| formula | space group | case | method | remark | result | expt. |
|---|---|---|---|---|---|---|
| Fe7PtPd6 | P4/mmm | +1.5% biaxial strain in the (001) plane | SevenNet-l3i5 (machine-learned potential) | - | E_strained − E_unstrained 2.531 meV/atom; average of the two in-plane principal stresses (tension taken as positive) 1.914 GPa | - |
| tetragonal HfWO4 | P4/mmm | - | SevenNet-0 (machine-learned potential) | - | average volume per atom 10.9 Å^3/atom | - |
| Ca2TiRuO6 | I4/m | - | r2SCAN meta-GGA | - | N(E_F) 0.254 states/eV per atom; spin polarisation near the Fermi level -100 %; highest spin magnetic moment among all atomic sites 1.130 Bohr magnetons | - |
| MnSe2O5 | C2/c | - | PBE+U | - | highest spin magnetic moment among all atomic sites 4.630 Bohr magnetons | - |
| Hf2TaNbN4 | P-6m2 | - | r2SCAN meta-GGA | - | density of states N(E) averaged over approximately E_F ± 0.2 eV 0.338 states/eV per atom | - |
| ScPb2TaO6 | Pmm2 | +1% biaxial strain in the (001) plane | DFT (PBEsol) | - | lattice constant a 4.072 Å; b-axis length 5.826 Å; c lattice constant 5.796 Å; calculated density 8.892 g/cm^3; mean distance to the closest neighbouring atom 2.083 Å; shortest bond length from Pb to its first coordination sphere 2.286 Å | - |
| orthorhombic HfZr3O8 | Amm2 | - | HSE06@PBE | - | computed minimum direct energy gap 6.225 eV | - |
| Mn2Sb | P-62m | - | DFT (PBE) | - | magnetic moment per atom 1.79 μB per atom | MnSb0.5 (alloy, P4/nmm): saturation moment per atom 0.624 μB (low-temperature spontaneous magnetization) |
| monoclinic WMo2S4Se2 | Cm | +1.5% uniaxial strain along [010], other dimensions held | GFN1-xTB (tight binding) | - | directional harmonic mean hole mass ⟨1/m_h*⟩⁻¹ 1.206 mₑ | - |
| SnSi4 | Cm | +2.4% biaxial strain in the (001) plane | DFT (PBEsol) | - | distance from tin to the furthest atom in its first coordination sphere 2.598 Å; perpendicular strain ε_⊥ along the (001) normal -1.046 % | - |
| La2Ag4CdGa | R-3m | - | DFT (PBE) | - | average volume per atom 23.4 Å^3/atom | - |
| V2O5 | I4/mmm | - | DFT (PBEsol) | - | density of states N(E) averaged over approximately E_F ± 0.2 eV 0.319 states/eV per atom | - |
| tetragonal Pb2TeS | P4/mmm | +5.4% shear strain between [110] and [001] | HSE06 hybrid DFT | - | computed minimum direct energy gap 0.499 eV | - |
| monoclinic SbB5N6 | Cm | on the lattice of AlB5N6 | DFT-LDA | - | electron effective mass 0.97 mₑ | - |
| NiAs-type MnSe | P63/mmc | - | PET-OMat-S (machine-learned potential) | - | average volume per atom 19.1 Å^3/atom | MnSe (P63mc): volume 24.70 Å³/atom (diffraction) |
| tetragonal LiInO2 | - | -2.4% biaxial strain in the (001) plane | DFT (PBEsol) | - | lattice constant a 4.235 Å; c lattice constant 9.718 Å; calculated density 5.859 g/cm^3; mean distance to the closest neighbouring atom 2.129 Å; shortest bond length from O to its first coordination sphere 2.129 Å; distance from oxygen to the furthest atom in its first coordination sphere 2.213 Å | unstrained LiInO2 (tetragonal α-LiFeO2 structure, I41/amd): a = 4.3, c = 9.32 Å |
| monoclinic Cd4SiS6 | Cc | - | DFT (PBEsol) | - | average volume per atom 22.6 Å^3/atom | volume 22.78 Å³/atom (diffraction) |
| monoclinic Ti4GeSi7 | C2 | +3% uniaxial strain along [001] | rev-vdW-DF2 | - | computed band gap 0.00 eV | - |
| trigonal TaSnSi | P3212 | on the lattice of TaGeSi | r2SCAN meta-GGA | - | density of states N(E) averaged over approximately E_F ± 0.2 eV 0.347 states/eV per atom | - |
| tetragonal TaNbRu2 | P4/mmm | -1.6% biaxial strain in the (001) plane | DFT (PBE) | - | density of states N(E) averaged over approximately E_F ± 0.2 eV 0.830 states/eV per atom; mean Fermi velocity ⟨v_F⟩ 4.199 10⁵ m/s | - |
| CdHgSeTe | Pmm2 | - | DFT (PBE) | - | relative energy E_rel (reference: I-4m2 structure) -5.91 meV/atom | - |
| tetragonal YInN2 | I4/mmm | - | SevenNet-0 (machine-learned potential) | - | bulk modulus B 151 GPa | - |
| hexagonal Pd4GeSi | P-6m2 | - | DFT (PBE) | - | average volume per atom 14.9 Å^3/atom | - |
| cubic Co2MoAl | Fm-3m | - | DFT (PBE) | - | E_f -0.20 eV per atom | - |
| LiAgCl2 | R-3m | - | SevenNet-0 (machine-learned potential) | - | average volume per atom 23.5 Å^3/atom | - |
| Ba2ZrTiO6 | P4mm | -1% biaxial strain in the (001) plane | rigid-ion Morse (force field) | doubtful | average volume per atom 13.6 Å^3/atom | - |
| SrAl2HfO6 | Imm2 | - | DFT-LDA | - | computed band gap 3.95 eV | - |
| tetragonal BaSrHf2O6 | P4/mmm | -1% biaxial strain in the (001) plane | DFT (PBE) | - | electron effective mass 0.48 mₑ | - |
| orthorhombic W4Ag3 | Fmm2 | -4.5% uniaxial strain along [001], other dimensions held | r2SCAN meta-GGA | doubtful | E_strained − E_unstrained 34.14 meV/atom | - |
| CdSn3O4 | - | sheet | r2SCAN meta-GGA | doubtful | valence band maximum below the vacuum level 4.66 eV | - |
| trigonal In4As3Sb | P3m1 | - | HSE06+D3(BJ)-ATM | - | computed band gap 0.00 eV | - |
| Cd4SSe2Te | P3m1 | -2% biaxial strain in the (0001) plane | HSE06 hybrid DFT | - | computed band gap 0.51 eV | - |